formula	space group	system	functional	remark	result	experiment
PbMnBr$_2$I$_2$	C2/m	-	HSE06+D3(BJ)	-	K$_0$ 20 GPa	-
Ag$_2$ZnSiSe$_4$	Pc	-	HSE06 hybrid DFT	-	computed energy gap 2.07 eV	-
NbVO$_5$	Ama2	+3.6% biaxial strain in (001), no Poisson relaxation	MACE-MPA-0 (machine-learned potential)	-	strain energy per atom 22.22 meV/atom; average in-plane normal stress (+ tensile, − compressive) 4.541 GPa	-
Ta$_2$W$_2$Al	I4/mmm	in the Ta$_2$W$_2$Cu lattice	r2SCAN meta-GGA	without LO-TO splitting	maximum zone-center phonon frequency (no LO-TO splitting) 339 cm-1	-
CsAgSiC	Ama2	-	r2SCAN meta-GGA	-	ρ 3.138 g/cc; average distance from each atom to its closest neighbor 2.237 Å; unit-cell parameter a 8.319 Å; b 8.841 Å; lattice parameter c 8.083 Å; mean C NN distance 1.656 Å	-
MgCuP	P4/nmm	-	HSE06 hybrid DFT	-	computed energy gap 0.66 eV	-
BaSrMgMoO6	F-43m	-	HSE06 hybrid DFT	-	computed lowest direct bandgap 3.503 eV	-
Ni$_2$SiO$_4$ spinel	-	+1.6% equibiaxial strain in (110)	rigid-ion Morse (force field)	without LO-TO splitting	maximum zone-center phonon frequency (no LO-TO splitting) 870 cm-1	unstrained Ni2SiO4 (spinel, Fd-3m): highest zone-centre phonon = 849 cm⁻¹ (Raman)
Al$_2$PAs	P3m1	-1.2% equibiaxial strain in (0001)	GLLB-SC	-	computed energy gap 2.87 eV	-
Sc$_2$ZrZnCu$_2$Al$_3$	Amm2	-	DFT-LDA	doubtful: it includes the strain energy of another functional's geometry	heat of formation -0.44 eV/atom	-
Ga5AlPAs5	P3m1	-	DFT (PBEsol)	doubtful	κ$_L$ along the c axis at 300 K 21.27 W/mK	-
Ta$_2$CrTiMn$_2$	C2/m	-	r2SCAN meta-GGA	doubtful; without LO-TO splitting	maximum zone-center phonon frequency (no LO-TO splitting) 399 cm-1	-